First-principles data

In the lab, CsI (CsCl type, Pm-3m) shows a shear modulus of 7.3 GPa. In the lab, CsI (Pm-3m) shows a Young's modulus of 18 GPa. We ran PBEsol on CsI (cesium iodide) (Fm-3m, no. 225) and found that its shear modulus (Hill average) is 4.45 GPa, its Young's modulus (Hill average) is 11.63 GPa, its elastic constant C11 is 24.94 GPa, its elastic constant C12 is 2.59 GPa and its elastic constant C44 is 2.13 GPa.

We ran PBEsol on ScGaN2 (P3m1) (-3% biaxial strain in the (0001) plane) and found that its shear modulus (Hill average) is 54.39 GPa, its Young's modulus (Hill average) is 148.3 GPa, its elastic constant C11 is 287.5 GPa, its elastic constant C12 is 138.9 GPa and its elastic constant C13 is 127.5 GPa.

When MoVC2 (molybdenum vanadium carbide) (R3m, no. 160) is calculated with PET-MAD-S 1.6 (machine-learned potential), the shear modulus (Hill average) is 47.18 GPa, the Young's modulus (Hill average) is 131.8 GPa, the elastic constant C11 is 264.8 GPa, the elastic constant C12 is 168.4 GPa, the elastic constant C13 is 188.1 GPa and the elastic constant C33 is 301.5 GPa.

We ran LDA on B2NP (Amm2, no. 38) and found that its shear modulus (Hill average) is 79.07 GPa, its Young's modulus (Hill average) is 205.4 GPa, its Poisson's ratio (Hill average) is 0.299, its longitudinal speed of sound in a polycrystal is 10.15 km/s, its transverse speed of sound in a polycrystal is 5.434 km/s and its elastic Debye temperature is 829.8 K.

Experiment gives Bi (A7, R-3m) at ambient pressure a shear modulus of 12.75 GPa (298 K). Experiment gives Bi (R-3m) at ambient pressure a C11 of 63.5 GPa (single crystal, 301 K, adiabatic), a C12 of 24.5 GPa (4.2 K, ultrasonic pulse echo), a C13 of 24.7 GPa (single crystal, ultrasonic pulse echo) and a C33 of 37.9 GPa (290 K, ultrasonic pulse echo overlap). Experiment gives Bi (rhombohedral, R-3m) at ambient pressure a Young's modulus of 32 GPa. We ran PBEsol on rhombohedral Bi (R-3m, no. 166) (at 4 GPa) and found that its shear modulus (Hill average) is 22.21 GPa, its Young's modulus (Hill average) is 59.45 GPa, its elastic constant C11 is 101.7 GPa, its elastic constant C12 is 44.25 GPa, its elastic constant C13 is 49.03 GPa and its elastic constant C33 is 70.48 GPa.

When RbO3I (R3m) is calculated with r2SCAN, the shear modulus (Hill average) is 17.30 GPa, the Young's modulus (Hill average) is 42.92 GPa, the elastic constant C11 is 53.89 GPa, the elastic constant C12 is 17.89 GPa and the elastic constant C13 is 16.89 GPa.

We ran PET-OMAD-S (machine-learned potential) on Cd2MgS3 (Imm2) and found that its shear modulus (Hill average) is 16.61 GPa, its Young's modulus (Hill average) is 45.50 GPa, its Poisson's ratio (Hill average) is 0.369, its longitudinal speed of sound in a polycrystal is 4.486 km/s, its transverse speed of sound in a polycrystal is 2.041 km/s and its elastic Debye temperature is 237.6 K.

As measured, LiF (Fm-3m) at ambient pressure has a C11 of 112 GPa (293 K) and a C12 of 48 GPa (single crystal). As measured, LiF (NaCl structure, Fm-3m) at ambient pressure has a Young's modulus of 118.64 GPa (polycrystal, 298 K, Voigt-Reuss-Hill average of single-crystal constants, from single-crystal elastic constants). As measured, LiF (NaCl type, Fm-3m) at ambient pressure has a C44 of 63.64 GPa (single crystal, 298 K). As measured, LiF (rock salt, Fm-3m) at ambient pressure has a shear modulus of 48.98 GPa (298 K, adiabatic, Hill average from single-crystal constants, ultrasonic pulse). We ran PBE on LiF (Fm-3m) (at 10 GPa) and found that its shear modulus (Hill average) is 67.53 GPa, its Young's modulus (Hill average) is 167.3 GPa, its elastic constant C11 is 191.7 GPa, its elastic constant C12 is 64.25 GPa and its elastic constant C44 is 70.19 GPa.